| formula | space group | system | experiment | functional | atomic volume [Å^3/atom] |
|---|---|---|---|---|---|
| CoIrRuTa | Pmmm, No. 47 | - | - | r²SCAN | 13.8 |
| TiV2Mn | Immm | - | - | HSEsol | 12.7 |
| ZrTe | P4/nmm, No. 129 | - | ZrTe (P-6m2): volume 23.68 Å³/atom (diffraction) | PBEsol | 23.8 |
| RbKS | P6₃/mmc, No. 194 | - | - | PBEsol | 30.2 |
| In₂O₃ | P6₃/mmc, No. 194 | under 4 GPa | In2O3 (R-3c) at ambient pressure: volume 12.61 Å³/atom (diffraction) | BLYP | 14.3 |
| Sc₃BiTe₆ | R3m, No. 160 | - | - | r2SCAN+rVV10 | 31.3 |
| AlCu | P4₂/mmc, No. 131 | - | AlCu (C2/m): volume 14.03 Å³/atom (diffraction) | PET-OMAD-S (machine-learned potential) | 13.2 |
| CsHS | P21/m | - | - | r²SCAN | 31.1 |
| V₂Zr | I4/mmm, No. 139 | - | V2Zr (Fd-3m): volume 17.09 Å³/atom (diffraction) | SevenNet-l3i5 (machine-learned potential) | 16.6 |
| SnZnS2 | R3m | +1.5% biaxial strain in the (0001) plane | - | r2SCAN+rVV10 | 24.8 |
| ZrSnCl₆ | R3̄, No. 148 | +0.8% [0001] uniaxial strain | - | PET-MAD-S 1.6 (machine-learned potential) | 28.1 |
| Mo₅Ta₄W₃ | Imm2, No. 44 | - | - | SG4 | 16.1 |
| HgMg₃O₄ | P4̄3m, No. 215 | - | - | LDA | 12.7 |
| CN₂OS₂ | P2₁2₁2₁, No. 19 | under 2 GPa | - | r2SCAN+D3(BJ) | 15.4 |
| TiSn₂S₃Se₃ | P3m1, No. 156 | under 1 GPa | - | rVV10 | 23.4 |
| HfSe₂ | R3̄m, No. 166 | - | - | LDA | 24.1 |